C6H8O4 [P1] / r2SCAN (remark: doubtful) / electron effective mass: 2.58 electron masses
Bi2SSe2 [C2/m], at 0.5 GPa / LDA / electron effective mass: 0.18 electron masses
FeCo4Pt intermetallic [P6/mmm] / rVV10 / density of states within about 0.2 eV of the Fermi level: 0.851 states/eV per atom / spin polarisation near the Fermi level: -67.19 % / largest spin moment on one atom: 2.719 μB / magnetocrystalline anisotropy (positive for an easy axis): -0.805 meV/atom / magnetocrystalline anisotropy per volume (positive for an easy axis): -10.52 MJ/m³ / orbital moment of the most magnetic element: 0.061 μB
Cl2 F6 Fe1 [R-3], in the OsCl2F6 lattice / rev-vdW-DF2 (remark: doubtful: the average over energy may be far from the value at the Fermi level itself, and can even change the other way) / density of states within about 0.2 eV of the Fermi level: 0.624 states/eV per atom
YRuZn4 intermetallic [F-43m] / r2SCAN / volume: 15.4 Å³ per atom
wolframite-type MnMoO4, ε_biax = -0.75% in the (001) plane / MACE-MPA-0 (machine-learned potential) / volume: 12.0 Å³ per atom; vs expt.: unstrained MnMoO4 (C2/m): volume = 14.23 Å³/atom (diffraction)
Zr2Sn2FeCo intermetallic [P4212] / PET-OMat-S (machine-learned potential) (remark: without LO-TO splitting) / highest zone-center phonon: 235 cm⁻¹
CoRuCu16 intermetallic [C2/m] / MACE-MPA-0 (machine-learned potential) / formation energy: 0.10 eV per atom
Y3Cu4As4 (yttrium copper arsenide) [Immm] / r2SCAN+rVV10 / formation energy: -0.86 eV per atom
InMnGaCl6 (indium manganese gallium chloride) [P312], ferromagnetic configuration / AM05 (remark: doubtful: it includes the strain energy of another functional's geometry) / formation energy: -0.95 eV per atom
In2Al3PAs4 [Imm2], +1% biaxial strain in the (001) plane / HSE06 / calculated band gap: 1.90 eV
BiGaCl6 (bismuth gallium chloride) [R-3] / PBEsol / electron effective mass: 0.97 electron masses
Br2 O1 V1 [Immm], ferromagnetic (001) planes stacked antiferromagnetically / rev-vdW-DF2 / volume: 20.9 Å³ per atom
Bi1 O6 Sb1 Sr2 [C2/m] / LAK / formation energy: -2.33 eV per atom
ilmenite ZnSnO3 / PBEsol / elastic constant C33: 213.1 GPa / elastic constant C44: 29.09 GPa / Poisson's ratio (Hill average): 0.371 / longitudinal speed of sound in a polycrystal: 5.771 km/s / transverse speed of sound in a polycrystal: 2.616 km/s / elastic Debye temperature: 389.6 K
CsCl-type TaRu, at 3 GPa / LDA / volume: 15.0 Å³ per atom; vs expt.: TaRu (Pm-3m) at ambient pressure: volume = 16.19 Å³/atom (diffraction)
La4RhZn3 [Pmm2] / PET-MAD-S 1.6 (machine-learned potential) (remark: doubtful: it relaxed to a cell whose proportions differ from the given one's by over 8%) / lowest optical phonon at the zone centre (negative if imaginary): 19.83 cm⁻¹
Mn13Fe3 [Amm2], -1.2% biaxial strain in the (100) plane / r2SCAN (remark: doubtful: it relaxed to a cell whose proportions differ from the given one's by over 8%) / magnetic moment: 3.56 μB per atom
Cu1 Ge1 Li1 Mg1 S1 Te3 [P1] / LDA / volume: 25.6 Å³ per atom
Co3N2 (cobalt nitride) [I4/mmm] / OFR2 / density of states within about 0.2 eV of the Fermi level: 0.295 states/eV per atom / spin polarisation near the Fermi level: -36.32 % / largest spin moment on one atom: 1.008 μB
Cd2 Hg2 S3 Se1 [P4/mmm] / MACE-MPA-0 (machine-learned potential) / formation energy: -0.24 eV per atom
B2 CoFe [Pm-3m], +4.5% biaxial strain in the (110) plane, other dimensions held / r2SCAN / magnetic moment: 2.45 μB per atom; vs expt.: unstrained Fe0.5Co0.5 (Pm-3m): saturation moment per atom = 2.42 μB (magnetization)
PtAl intermetallic [R-3m] / PBEsol / elastic constant C13: 139.7 GPa / elastic constant C33: 394.2 GPa / elastic constant C44: 76.73 GPa / Poisson's ratio (Hill average): 0.354 / longitudinal speed of sound in a polycrystal: 4.675 km/s / transverse speed of sound in a polycrystal: 2.224 km/s
Hf6TiMnPd4 [I4mm], +4.5% shear strain between [110] and [001] / PBEsol (remark: not the ground state) / density of states within about 0.4 eV of the Fermi level: 0.811 states/eV per atom / spin polarisation near the Fermi level: 7.53 % / largest spin moment on one atom: 3.001 μB / energy relative to the unstrained cell: 7.181 meV/atom / shear stress: 3.058 GPa